Compound & Space group & System & Theory & Result & measured \\
\hline
PtTaTe4 & P2/m & - & rev-vdW-DF2 & volume 28.4 Å3/atom & - \\
PdNiSi4 & R-3m & - & PBEsol & enthalpy of formation -0.35 eV/atom & - \\
Nb3TiO8 & Immm & -3% biaxial strain in (001), no Poisson relaxation & r2SCAN & avg. NN distance r_NN 1.934 Å; shortest bond length from Ti to its first coordination sphere 1.914 Å; maximum first-shell Ti–neighbour separation r_max 1.919 Å & - \\
Zr2Hf3Se6Te4 & P3m1 & - & PBE+D3(BJ) & volume 25.9 Å3/atom & - \\
In2BAs3 & P3m1 & lattice fixed to that of Ga2BAs3 & PBEsol & density of states within about 0.2 eV of the Fermi energy 0.107 states/eV per atom & - \\
SiO2 & C2/c & - & PBE+D3(BJ) & theoretical minimum direct energy gap 5.704 eV & SiO2 (P42/mnm): optical gap = 8.75 eV (single crystal, 290 K, optical absorption threshold) \\
RuTiTe & F-43m & - & MACE-MPA-0 (machine-learned potential) & G_Hill 50.42 GPa; VRH-averaged elastic modulus E 137.9 GPa; elastic stiffness constant C11 237.1 GPa; elastic stiffness constant C12 141.1 GPa; elastic stiffness constant C44 52.12 GPa; isotropic Poisson ratio (VRH) 0.367 & - \\
ordered GaSe0.25S0.75 & P3m1 & ε_biax = +2.4% in the (0001) plane & PBE+D3(BJ) & theoretical minimum direct energy gap 0.797 eV & - \\
ordered MoS0.25Se1.75 & Pm & - & PBE+D3(BJ) & shortest bond length from Se to its first coordination sphere 2.520 Å; maximum first-shell Se–neighbour separation r_max 2.532 Å & - \\
ZnPtAgGa & F-43m & - & MACE-MPA-0 (machine-learned potential) & lowest Γ-point phonon frequency excluding acoustic modes (imaginary reported as negative) 77.22 cm-1 & - \\
layered perovskite Nb2LaLiO7 & I-4m2 & - & PET-OMat-S (machine-learned potential) & volume 14.1 Å3/atom & - \\
SnPd2Li & Fm-3m & - & PBE & elastic stiffness constant C44 54.78 GPa; isotropic Poisson ratio (VRH) 0.401 & - \\
HgRuPBi & R3m & - & PBE & enthalpy of formation 0.08 eV/atom & - \\
TaSi2 (tantalum disilicide) & I4/mmm & lattice fixed to that of ZrSi2 & r2SCAN & lowest Γ-point phonon frequency excluding acoustic modes (imaginary reported as negative) 151.5 cm-1 & - \\
InCuGa2O4 & P-6m2 & - & SevenNet-l3i5+D3(BJ) (machine-learned potential) & compression modulus 122 GPa & - \\
NbTaAg2O6 & R3 & ε_biax = +1% in the (0001) plane & PBEsol & cell parameter a 5.530 Å; cell length c 13.68 Å; density 8.054 g/cm³; avg. NN distance r_NN 2.026 Å; shortest bond length from Ta to its first coordination sphere 1.939 Å; maximum first-shell Ta–neighbour separation r_max 2.064 Å & - \\
ReHfS2Te2 & Imm2 & +2% biaxial strain in (001), no Poisson relaxation & PET-MAD-S 1.6 (machine-learned potential) & strain-induced change in total energy 6.923 meV per atom; ⟨σ_∥⟩ (tension positive) 2.165 GPa & - \\
La4PbSb2 & I-42d & +0.8% biaxial strain in the (001) plane & SevenNet-0 (machine-learned potential) & strain-induced change in total energy 1.124 meV per atom; ⟨σ_∥⟩ (tension positive) 0.653 GPa & - \\
ordered W0.5Mo0.5S2 & - & ultrathin sheet, -0.75% uniaxial strain along the shortest lattice vector & PBE & in-plane strain perpendicular to the loading direction 0.175 % & - \\
ScInGaN3 & Cm & -0.8% biaxial strain in the (100) plane & PBEsol & cell parameter a 12.31 Å; unit cell dimension b 3.365 Å; cell length c 8.007 Å; density 5.583 g/cm³; avg. NN distance r_NN 2.021 Å; shortest bond length from Ga to its first coordination sphere 1.931 Å & - \\
MoS2 (molybdenum(IV) sulfide) & - & ultrathin sheet, in-plane strain: +0.8%, biaxial & PBEsol & theoretical minimum direct energy gap 1.700 eV & - \\
Ba3PBi & P63/mmc & - & PBE & lowest Γ-point phonon frequency excluding acoustic modes (imaginary reported as negative) -28.24 cm-1 & - \\
ordered AlP0.5As0.5 & R3m & - & GW (G0W0 from PBEsol) & theoretical minimum direct energy gap 2.919 eV & - \\
ZrSiGe2 & Amm2 & - & PET-OMat-S (machine-learned potential) & enthalpy of formation -0.09 eV/atom & - \\